La7Bi3N2 in I4/mmm was studied in r²SCAN+rVV10, where its bulk modulus B equals 64 GPa.
Within r²SCAN, Sc₃GeS₂ in Immm is found to have a bulk modulus B of 94 GPa.
Ba₂₄Zr₅ReO₃₆ in P3̄ was studied in r²SCAN, where its bulk modulus B equals 84 GPa.
MgIrB in P6₂22 was studied in r²SCAN+rVV10, where its bulk modulus B equals 197 GPa.
La2Te in R-3m was studied in r²SCAN+rVV10, where its bulk modulus B equals 33 GPa.
Within r²SCAN, CoNi₃Ge₄ in Pm is found to have a bulk modulus B of 147 GPa.
ErSF in P4/nmm was studied in r²SCAN, where its bulk modulus B equals 121 GPa.
ScZr₂Bi in I4̄ was studied in r²SCAN+rVV10, where its bulk modulus B equals 86 GPa.
Zn2SnO4 in Pbam was studied in r²SCAN+rVV10, where its bulk modulus B equals 174 GPa. In experiments on Zn2SnO4 (inverse cubic spinel, Fd-3m), the bulk modulus is 150 GPa (300 K, high-pressure synchrotron powder XRD).
Within r²SCAN+rVV10, La₃Cu₂In₃ in C2/m is found to have a bulk modulus B of 56 GPa.
Within r²SCAN, Sc₂PdAl in P4/mmm is found to have a bulk modulus B of 98 GPa.
Within r²SCAN, Pd4Au3 in Immm is found to have a bulk modulus B of 172 GPa.